Calculated properties

With r2SCAN meta-GGA, we obtain for the (201) surface plane of Ca2As7I (P213, #198) (remark: perhaps lowered by a distortion) a surface formation energy of 0.26 J m⁻².

Calculations on KIrO2 (R-3m, #166) with r2SCAN meta-GGA (remark: with most of the surface rearranged) yield an area fraction of the dominant facet family in the Wulff shape of 76 %, an equilibrium crystal shape (ECS) flatness of 1, a crystal elongation from the Wulff construction of 1.4 and a particle sphericity from the Wulff construction of 0.84.

With the study of adsorption in HSE06+D4 (starting from r²SCAN's structures), we obtain for the (112) surface plane of LaNdCu2O2Se2 (Pmma, #51) (slab: large) an E_ads of CO (HSE06+D4) of -0.59 eV.

Calculations on SrPtO3 (Pbca) (face: (2 0 3)) with r2SCAN meta-GGA yield a proportion of the equilibrium crystal habit covered by {203} faces of 0.0 %.

Calculations on the (001) surface plane of Ti2RuCu2 (I4/mmm, #139) with r2SCAN meta-GGA yield a surface formation energy of 2.24 J m⁻².

With r²SCAN+rVV10, we obtain for Bi3Se2S2 (C2/m) a V/N of 29.3 Å3/atom.

With r2SCAN meta-GGA, we obtain for Sc2FeGe2 (C2/m, #12) a K0 of 102 GPa.

Calculations on RbK2GaO(O2)2 (Cmc21, #36) with r2SCAN meta-GGA yield an E_form of -1.36 eV atom⁻¹.

Calculations on Sr2Ca7(O2)(OH)16 (C2/m) with HSE06 hybrid DFT yield a calculated band gap Eg of 4.90 eV.

Calculations on Y23AgAl8O48 (Pm, #6) with r2SCAN meta-GGA yield a K0 of 143 GPa.

Experimentally, KMgF3 (Pm-3m) has a volume of 12.67 Å³/atom (diffraction). With r²SCAN+rVV10, we obtain for perovskite KMgF3 (Pm-3m, #221) a V/N of 12.4 Å3/atom.

With r²SCAN+rVV10, we obtain for the (10-18) surface of Ca7Cd4Sb4Te5 (P-3m1) a surface formation energy of 0.67 J m⁻².